Simulation summary

formula, space group, method, atomic volume [Å^3/atom], expt.
ordered InSe0.5S0.5, Cm, PBE+D3(BJ), 28, -
alpha′-CoFe, -, SevenNet-0 (machine-learned potential), 12, volume 11.66 Å³/atom (diffraction)
V6BiSb3, R3m, r2SCAN meta-GGA, 18, -
Zn6P3I2Br, P31m, DFT-LDA, 24, -
TaVO5, P2_1/m, r2SCAN meta-GGA, 13, TaVO5 (Pnma): volume 16.19 Å³/atom (diffraction)
AuCu3-type lanthanum tristannide, -, DFT (PBE), 28, volume 27.34 Å³/atom (diffraction)
K2BiSbF12, Cmmm, DFT (PBEsol), 17, -
Ga4AsP3, P-43m, PET-OMAD-S (machine-learned potential), 21, -
AgCoAl, I4mm, r2SCAN meta-GGA, 14, -
PdPtCd4Mg2, Pmm2, PET-OMAD-S (machine-learned potential), 18, -
Sr2TiNbO6, Fm-3m, SevenNet-0 (machine-learned potential), 13, -
InAlSb2, R3m, DFT (PBEsol), 32, -